ordered Hg<sub>0.5</sub>Cd<sub>0.5</sub>Se [P3m1], at a pressure of 2 GPa by MS2 → average volume per atom 28.0 Å³ per atom
CdZnSnO<sub>4</sub> [Imma], -4.5% uniaxial deformation along [100] by MACE-MPA-0 (machine-learned potential) → average volume per atom 13.1 Å³ per atom
LiIn<sub>3</sub> [P6<sub>3</sub>/mmc] by GGA-PBE → average volume per atom 23.9 Å³ per atom
ordered In<sub>0.75</sub>Al<sub>0.25</sub>Sb [R3m] by GGA-PBEsol → average volume per atom 33.3 Å³ per atom
Li<sub>3</sub>MnZn<sub>2</sub>Ge<sub>2</sub> [P-3m1] by GGA-PBE → average volume per atom 16.1 Å³ per atom
B2 MgY [Pm-3m] by GGA-PBE → average volume per atom 27.5 Å³ per atom [experiment: volume 27.20 Å³/atom (diffraction)]
rutile titanium dioxide, +1% uniaxial deformation along [100] by CHGNet 0.3.0 (machine-learned potential) → average volume per atom 10.7 Å³ per atom [experiment: unstrained TiO2 (P42/mnm): volume 10.40 Å³/atom (diffraction)]
TlVSi<sub>2</sub>O<sub>6</sub> [C2/c] by PBE+U → average volume per atom 12.4 Å³ per atom
Pd5Al3 [Pbam], -3% biaxial strain in the (010) plane by GGA-PBEsol → average volume per atom 13.7 Å³ per atom
CsPbBr<sub>2</sub>Cl [P4/mmm], -2% (110) biaxial strain by GGA-PBE → average volume per atom 40.6 Å³ per atom
SnWO<sub>5</sub> [Amm2] by GGA-PBEsol → average volume per atom 14.0 Å³ per atom
ordered GeSe<sub>0.4</sub>Te<sub>0.6</sub> [R-3m] by PET-OMat-S (machine-learned potential) → average volume per atom 25.3 Å³ per atom